Computed values

compound & space group & case & theory & remark & electron effective mass m* [m0] & measured \\
\hline
hexagonal diamond Si & - & uniaxially strained by +2.4% along [0001] & GFN1-xTB (tight binding) & - & 0.55 & unstrained Si (Fd-3m): electron mass = 0.26 mₑ (a conductivity mass) \\
O3-NaRhO$_2$ & - & (0001) biaxial strain, ε = +3% & DFT (r2SCAN) & - & 1.02 & - \\
Ruddlesden–Popper Li$_2$SrNb$_2$O$_7$ & I4/mmm, no. 139 & (001) plane strained biaxially by +3%, remaining dimensions unchanged & DFT-PBEsol & doubtful: the differences between the cells may be largely numerical noise or rounding & 0.42 & - \\
SnPtS$_2$Se$_2$ & P2/m, no. 10 & - & PBE+D3(BJ) & doubtful: the gap is so narrow that the bands may be inverted & 0.63 & - \\
Al$_2$ScInN$_4$ & R3m, no. 160 & - & DFT (r2SCAN) & - & 0.62 & - \\
HfSnGe$_2$O$_8$ & Cmm2, no. 35 & (010) biaxial strain, ε = -2.4% & DFT-PBEsol & - & 0.31 & - \\
Na$_2$TaNbO$_6$ & Fm$\bar{3}$m, no. 225 & - & revTPSS & - & 0.40 & - \\
Sn$_2$GeSiO$_8$ & Imm2, no. 44 & (001) biaxial strain, ε = -2.4% & DFT-PBE & - & 0.23 & - \\